{"formula": "Zr2CoNiIn", "sg": "Cmmm", "xc": "PET-OMat-S (machine-learned potential)", "bulk elastic modulus [GPa]": 128}
{"formula": "trigonal Cu₄Cl₃Br", "sg": "P3m1", "xc": "GFN1-xTB (tight binding)", "bulk elastic modulus [GPa]": 57}
{"formula": "4H-germanium", "sg": "P6₃/mmc", "xc": "PET-OMAD-S (machine-learned potential)", "bulk elastic modulus [GPa]": 62, "measured": "Ge (Fd-3m): bulk modulus = 77.2 GPa"}
{"formula": "rhombohedral Bi₂S₃ (bismuth trisulfide)", "sg": "R3̄m", "case": "on the lattice of Bi2Se3", "xc": "PBE+D3(BJ)", "bulk elastic modulus [GPa]": 13, "measured": "Bi2S3 (Pnma): bulk modulus = 36.6 GPa (pressure-volume equation of state)"}
{"formula": "orthorhombic CoAgSn₂", "sg": "Pmn2₁", "xc": "PET-OMat-S (machine-learned potential)", "bulk elastic modulus [GPa]": 64}
{"formula": "hexagonal MnRu₃B₂C₂", "sg": "P6̄m2", "xc": "SevenNet-l3i5 (machine-learned potential)", "bulk elastic modulus [GPa]": 264}
{"formula": "monoclinic Pt₃Zn₃Ga₂", "sg": "Pm", "xc": "PET-OMat-S (machine-learned potential)", "bulk elastic modulus [GPa]": 122}
{"formula": "MnFeCo6", "sg": "P4/mmm", "xc": "MEAM (force field)", "bulk elastic modulus [GPa]": 201}
{"formula": "HfNiSi", "sg": "F-43m", "xc": "PBEsol", "bulk elastic modulus [GPa]": 172}
{"formula": "tetragonal Ba₂Te₃", "sg": "I4₁md", "xc": "PBE", "bulk elastic modulus [GPa]": 24}
{"formula": "GaAl2P2As", "sg": "Cm", "xc": "SevenNet-l3i5 (machine-learned potential)", "bulk elastic modulus [GPa]": 76}
{"formula": "tetragonal Ce₂TeS", "sg": "P4/mmm", "xc": "PET-OMat-S (machine-learned potential)", "bulk elastic modulus [GPa]": 46}
{"formula": "Sc", "sg": "Im-3m", "xc": "PBE", "bulk elastic modulus [GPa]": 53, "measured": "Sc (P63/mmc): bulk modulus = 54.6 GPa (298 K)"}
{"formula": "InScAlN3", "sg": "P3m1", "xc": "PET-OMat-S (machine-learned potential)", "bulk elastic modulus [GPa]": 142}
{"formula": "orthorhombic Si₃GeO₈", "sg": "Cmmm", "xc": "MACE-MPA-0 (machine-learned potential)", "bulk elastic modulus [GPa]": 261}
{"formula": "rhombohedral LiSbS₃", "sg": "R3c", "xc": "PET-MAD-S 1.6 (machine-learned potential)", "bulk elastic modulus [GPa]": 51}